Calculated properties

ThCr2Si2-type LaPd2As2 was studied in AM05, where its longitudinal wave velocity vl equals 4.48 km s⁻¹, its vT equals 2.25 km s⁻¹ and its Debye temperature θD equals 280 K. When it is measured, the Debye temperature is 261 K (calorimetric, low-temperature specific heat).

chlorargyrite (AgCl) was studied in LDA, where its longitudinal wave velocity vl equals 3.62 km s⁻¹, its vT equals 1.20 km s⁻¹ and its Debye temperature θD equals 143 K. Measurements on it find a longitudinal speed of sound of 3.114 km/s (rock salt, 295 K, Hill average of single-crystal elastic constants, ultrasonic pulse), a transverse speed of sound of 1.194 km/s (rock salt, 295 K, Hill average of single-crystal elastic constants, ultrasonic pulse) and a Debye temperature of 183 K.

marcasite-type RuSb2 [Pnnm] was studied in vdW-DF2, where its longitudinal wave velocity vl equals 4.56 km s⁻¹, its vT equals 2.77 km s⁻¹ and its Debye temperature θD equals 312 K. In the lab, it shows a Debye temperature of 359 K (single crystal, calorimetric, specific heat).

Within PBEsol, rock-salt ZrC [Fm-3m] is found to have a longitudinal wave velocity vl of 8.30 km s⁻¹, a vT of 5.03 km s⁻¹ and a Debye temperature θD of 708 K. Measurements on ZrC (Fm-3m) find a longitudinal speed of sound of 8.24 km/s (298 K) and a Debye temperature of 690 K (NaCl type, from elastic constants).